First-principles data

compound	space group	theory	remark	result	observed
RbCuZrS3	Cmcm	vdW-DF2	-	lattice parameter along the a axis 3.883 Å; lattice constant b 14.896 Å; lattice parameter c 10.106 Å	a = 3.76 Å (single crystal, 293 K, single-crystal X-ray diffraction, on the paper's own axes)
strontium selenate	No. 14	PBE0	-	ΔH$_{f}$ -1.75 eV/atom	formation enthalpy = -1143 kJ/mol (298 K)
CeWO$_{4}$Cl	No. 7	revPBE+D3	D3 may have made this false	calculated minimum direct band gap 0.14 eV	-
barium chromate(V)	No. 166	PBE+U	-	net magnetization 0.15 μB/atom	-